Simulation summary

Formula, Symmetry, System, Functional, Remark, Result, measured
BaMg2O3, "Immm, orthorhombic", at p = 8 GPa, HSE, -, calculated smallest direct gap 5.151 eV, -
BaMn2Sn2, I4/mmm, +0.75% shear strain between [100] and [001], GGA-PBEsol, doubtful: a reported test of magnetic order or of stability may not show what is said of it; without LO-TO splitting, highest zone-center phonon 215 cm-1, -
ordered Sn0.125Ge0.875, "R3, rhombohedral", -, PET-OMat-S (machine-learned potential), -, volume 23.0 Å³/atom, -
Ga3AlN3Sb, R3m, -, HISS, -, calculated band gap 0.00 eV, -
BiK2Na, "P6_3/mmc, hexagonal", -1% (0001) biaxial strain, r2SCAN+D3(BJ)-ATM, -, volume 37.9 Å³/atom, -
Al2BaHg2Mg, "P-3m1, trigonal", lattice parameters set to BaMgAu2Al2 values, r2SCAN-L, -, density of states within about 0.2 eV of the Fermi level 0.424 states/eV per atom, -
Co4GaHf3, "Im-3m, cubic", -, MACE-MPA-0 (machine-learned potential), -, formation energy -0.39 eV/atom, -
CN3Nb2V2, "Pm, monoclinic", -, PET-MAD-S 1.6 (machine-learned potential), -, bulk modulus 264 GPa, -
BaO3Pd, "P6_322, hexagonal", lattice parameters set to CaPdO3 values, SCAN+rVV10, -, calculated smallest direct gap 2.277 eV, -
Ca2V2O7, P-1, +3% uniaxial strain along [010], r2SCAN+D3(BJ), -, calculated smallest direct gap 3.233 eV, "unstrained Ca2V2O7 (P-1): band gap = 2.67 eV (powder, UV-visible absorption edge)"
HfIrSn, "F-43m, cubic", -, optB88-vdW, -, lowest optical phonon at the zone centre (negative if imaginary) 135.6 cm⁻¹, -
Fe5Co3, R32, -, r²SCAN, without LO-TO splitting, highest zone-center phonon 350 cm-1, -
CNaO3, "R-3c, rhombohedral", -, LDA, -, formation energy -1.55 eV/atom, -
BrCs2FrI2, "Cm, monoclinic", -, PET-MAD-S 1.6 (machine-learned potential), without LO-TO splitting, highest zone-center phonon 72 cm-1, -
RbKAu2C4, I4/mmm, -, GW (G0W0 from r2SCAN), -, calculated band gap 3.55 eV, -
ordered ReS0.5Se0.5Te, "R3m, rhombohedral", -, r2SCAN+rVV10, -, density of states within about 0.2 eV of the Fermi level 0.529 states/eV per atom; spin polarisation near the Fermi level 70.60 %; largest spin moment on one atom 1.000 μB, -
CsIF6, R-3, -, GGA-PBEsol, -, mean electronic relative permittivity 2.350; long-wavelength refractive index (mean over directions) 1.533; birefringence (extraordinary less ordinary index) 0.023, -
GeSi2, P-3m1, -, GGA-PBEsol, -, calculated smallest direct gap 1.141 eV, -
Hg2Zn4TeSSe4, C2, -, r²SCAN, -, hole mass (harmonic mean over directions) 0.198 m_e; highest zone-centre vibration of the computed cell 289.0 cm⁻¹; energy of mixing from HgZn2SSe2 and HgZn2TeSe2 in the Imm2 structure 0.722 meV/atom, -
TaW5, "P-1, triclinic", -, r2SCAN+D3(BJ)+SOC, -, density of states within about 0.4 eV of the Fermi level 0.335 states/eV per atom, -
AuIn2, Fm-3m, -1.6% uniaxial strain along [111], PET-OMAD-S (machine-learned potential), -, volume 23.2 Å³/atom, unstrained AuIn2 (Fm-3m): volume = 22.91 Å³/atom (diffraction)
AgNa2RbS2, "Pnnm, orthorhombic", -, GGA-PBEsol, -, mean electronic relative permittivity 3.875; long-wavelength refractive index (mean over directions) 1.968, -
AcCsSSe, "P2/m, monoclinic", -, PET-OMat-S (machine-learned potential), -, shear modulus (Hill average) 16.77 GPa; Young's modulus (Hill average) 42.44 GPa; highest zone-centre vibration of the computed cell 210.0 cm⁻¹; energy of mixing from CsAcS2 and CsAcSe2 in the R-3m structure 7.759 meV/atom; Poisson's ratio (Hill average) 0.265; longitudinal speed of sound in a polycrystal 3.174 km/s, -
AsGa5N4, "Imm2, orthorhombic", -, PET-OMat-S (machine-learned potential), -, elastic Debye temperature 514.6 K, -